Crystal; Symmetry; Case; measured; Method; Calculated VBM–CBM gap [eV]
MgNb₂O₆; #12; -; MgNb2O6 (Pbcn): optical gap 4.2 eV (single crystal, 15 K, optical absorption edge); HLE16; 3.79
MgCd₂S₂Se; #44; at 2 GPa; -; MN12-SX; 2.42
Sr2PdIn3; Cm; -; -; r²SCAN; 0.00
Tl₂SnPbS₃; #8; -; -; HSE06; 0.81
CsYIn₂I₄Br₂; #1; -; -; HSE06; 2.99
Cd2Ge2PAs3; C2; -; -; HSE06; 0.72
AlGa₂P₃Ge₃S₃; #157; -; -; HSE06+D3(BJ); 1.29
BaLa₂HfO₆; #146; on the lattice of SrLa2HfO6; -; HSE06; 5.55
MoRh; Cmmm; -; MoRh (phase not stated): band gap 0 eV (a metal, no gap); vdW-DF-cx; 0.00
ZrSSe; P63mc; -; ZrSSe (alloy, P-3m1): band gap 1.32 eV (optical absorption); PBE0; 2.07
SnHfSi₂O₈; #12; -; -; r²SCAN; 3.66
alpha-Ti; #194; -1.2% biaxial strain in the (10-10) plane; unstrained Ti (P63/mmc): band gap 0 eV (a metal, no gap); PBEsol; 0.00
HfAgInSn; Pmmm; -; -; HSE06; 0.00
YRuAl; #187; -; -; HSE06; 0.00
W₄Se₅Te₃; #156; -; -; LDA; 0.49
TiSi₅C₆; #146; -; -; GFN1-xTB (tight binding); 1.07